{"formula": "ordered Cd₀.₂₅Mg₀.₇₅S₀.₂₅Se₀.₇₅", "sg": "R3m", "xc": "LDA", "remark": "without LO-TO splitting", "maximum zone-center phonon frequency (no LO-TO splitting) [cm-1]": 326}
{"formula": "Ba₂SnPbO₆", "sg": "P4/mmm", "xc": "PBEsol", "remark": "without LO-TO splitting", "maximum zone-center phonon frequency (no LO-TO splitting) [cm-1]": 642}
{"formula": "Ga₇P₄As₃", "sg": "Cm", "xc": "GFN1-xTB (tight binding)", "remark": "without LO-TO splitting", "maximum zone-center phonon frequency (no LO-TO splitting) [cm-1]": 331}
{"formula": "Al2O3", "sg": "R3m", "case": "+2.4% uniaxial strain along [0001]", "xc": "rigid-ion Morse (force field)", "remark": "without LO-TO splitting", "maximum zone-center phonon frequency (no LO-TO splitting) [cm-1]": 874, "measured": "unstrained Al2O3 (corundum, R-3c): highest zone-centre phonon = 751 cm⁻¹ (ceramic, Raman backscattering)"}
{"formula": "GaAl₂PAs₂", "sg": "I4̄m2", "case": "biaxially strained by +2% in the (001) plane", "xc": "PBE+D3(BJ)", "remark": "without LO-TO splitting", "maximum zone-center phonon frequency (no LO-TO splitting) [cm-1]": 405}
{"formula": "CuTe", "case": "sheet, +1% biaxial strain in its plane", "xc": "PBEsol", "remark": "without LO-TO splitting", "maximum zone-center phonon frequency (no LO-TO splitting) [cm-1]": 211}
{"formula": "Pt5RuGe2Si", "sg": "Pm", "xc": "MACE-MPA-0 (machine-learned potential)", "remark": "without LO-TO splitting", "maximum zone-center phonon frequency (no LO-TO splitting) [cm-1]": 353}
{"formula": "NiTi₂", "sg": "Fm3̄m", "case": "fixed NiCu₂ cell", "xc": "PBEsol", "remark": "without LO-TO splitting", "maximum zone-center phonon frequency (no LO-TO splitting) [cm-1]": 340}
{"formula": "CrCoF₂Cl₂", "sg": "Cmmm", "xc": "MACE-MPA-0 (machine-learned potential)", "remark": "without LO-TO splitting", "maximum zone-center phonon frequency (no LO-TO splitting) [cm-1]": 361}
{"formula": "rock-salt lanthanum monophosphide", "case": "biaxially strained by -3% in the (001) plane", "xc": "PBEsol", "remark": "without LO-TO splitting", "maximum zone-center phonon frequency (no LO-TO splitting) [cm-1]": 220}
{"formula": "HfSSe", "sg": "P3m1", "case": "biaxially strained by -2.4% in the (0001) plane", "xc": "rev-vdW-DF2", "remark": "without LO-TO splitting", "maximum zone-center phonon frequency (no LO-TO splitting) [cm-1]": 310}
{"formula": "Mg₆SeTe₅", "sg": "Cmmm", "case": "biaxially strained by +0.8% in the (001) plane", "xc": "r2SCAN", "remark": "without LO-TO splitting", "maximum zone-center phonon frequency (no LO-TO splitting) [cm-1]": 209}
{"formula": "YbO (ytterbium(II) oxide)", "sg": "Fm3̄m", "xc": "PBE", "remark": "without LO-TO splitting", "maximum zone-center phonon frequency (no LO-TO splitting) [cm-1]": 240}
{"formula": "Zn2NBr", "case": "sheet, -2% biaxial strain in its plane", "xc": "LDA", "remark": "without LO-TO splitting", "maximum zone-center phonon frequency (no LO-TO splitting) [cm-1]": 641}
{"formula": "ordered PbZr₀.₅Ti₀.₅O₃", "sg": "P4/mmm", "case": "fixed Ba₂ZrTiO₆ cell", "xc": "MACE-MPA-0 (machine-learned potential)", "remark": "without LO-TO splitting", "maximum zone-center phonon frequency (no LO-TO splitting) [cm-1]": 699}
{"formula": "ordered Mg₀.₅Zn₀.₅O", "sg": "P4/mmm", "xc": "vdW-DF-cx", "remark": "without LO-TO splitting", "maximum zone-center phonon frequency (no LO-TO splitting) [cm-1]": 489}
{"formula": "zinc-blende Si₀.₅Sn₀.₅", "case": "-1% [111] uniaxial strain", "xc": "PBE", "remark": "without LO-TO splitting", "maximum zone-center phonon frequency (no LO-TO splitting) [cm-1]": 339}
{"formula": "TlAlTe₂", "sg": "I4/mcm", "xc": "PBEsol", "remark": "without LO-TO splitting", "maximum zone-center phonon frequency (no LO-TO splitting) [cm-1]": 331}
{"formula": "CdZnSeTe", "sg": "R3m", "case": "-1.2% biaxial strain in the (10-10) plane", "xc": "MACE-MPA-0 (machine-learned potential)", "remark": "without LO-TO splitting", "maximum zone-center phonon frequency (no LO-TO splitting) [cm-1]": 169}
{"formula": "ordered Ge₀.₆₂₅Si₀.₃₇₅", "sg": "P3m1", "case": "biaxially strained by +0.5% in the (0001) plane", "xc": "PBE", "remark": "without LO-TO splitting", "maximum zone-center phonon frequency (no LO-TO splitting) [cm-1]": 389}
{"formula": "B2 ruthenium monosilicide", "xc": "PBEsol", "remark": "without LO-TO splitting", "maximum zone-center phonon frequency (no LO-TO splitting) [cm-1]": 240}
{"formula": "NaCl-type scandium monoselenide", "xc": "r2SCAN+SOC", "remark": "without LO-TO splitting", "maximum zone-center phonon frequency (no LO-TO splitting) [cm-1]": 238}
{"formula": "Cd2HgS3", "sg": "Imm2", "case": "-1.5% biaxial strain in the (001) plane", "xc": "PBE", "remark": "without LO-TO splitting", "maximum zone-center phonon frequency (no LO-TO splitting) [cm-1]": 286}
{"formula": "ordered In₀.₅Ga₀.₅Se", "case": "free-standing 2D crystal, biaxially strained in plane by +4.8%", "xc": "PET-OMat-S (machine-learned potential)", "remark": "without LO-TO splitting", "maximum zone-center phonon frequency (no LO-TO splitting) [cm-1]": 232}
{"formula": "NbMoN2", "sg": "P63/mmc", "xc": "MACE-MPA-0 (machine-learned potential)", "remark": "without LO-TO splitting", "maximum zone-center phonon frequency (no LO-TO splitting) [cm-1]": 565}
{"formula": "LiCrTe₂", "sg": "P3̄m1", "xc": "PET-OMat-S (machine-learned potential)", "remark": "without LO-TO splitting", "maximum zone-center phonon frequency (no LO-TO splitting) [cm-1]": 247}
{"formula": "BaHfO₂S", "sg": "P4/mmm", "xc": "SevenNet-0 (machine-learned potential)", "remark": "without LO-TO splitting", "maximum zone-center phonon frequency (no LO-TO splitting) [cm-1]": 371}
{"formula": "BiTaC2", "sg": "R3m", "xc": "MACE-MPA-0+D3(BJ) (machine-learned potential)", "remark": "doubtful: it relaxed to a cell whose proportions differ from the given one's by over 8%; without LO-TO splitting", "maximum zone-center phonon frequency (no LO-TO splitting) [cm-1]": 486}
{"formula": "ordered Sn₀.₂₅Si₀.₇₅", "sg": "P3m1", "case": "fixed GeSi₃ cell", "xc": "GFN1-xTB (tight binding)", "remark": "without LO-TO splitting", "maximum zone-center phonon frequency (no LO-TO splitting) [cm-1]": 502}
{"formula": "In₂AlN₃", "sg": "P3m1", "xc": "r2SCAN", "remark": "without LO-TO splitting", "maximum zone-center phonon frequency (no LO-TO splitting) [cm-1]": 788}
{"formula": "ordered W₀.₅Mo₀.₅S₂", "sg": "P6̄m2", "xc": "LDA+SOC", "remark": "without LO-TO splitting", "maximum zone-center phonon frequency (no LO-TO splitting) [cm-1]": 473}
{"formula": "GaSb (gallium(III) antimonide)", "case": "biaxially strained by -0.75% in the (110) plane", "xc": "PET-OMat-S+D3(BJ) (machine-learned potential)", "remark": "without LO-TO splitting", "maximum zone-center phonon frequency (no LO-TO splitting) [cm-1]": 227, "measured": "GaSb (F-43m): highest zone-centre phonon = 226 cm⁻¹ (by Raman scattering, on a bulk sample)"}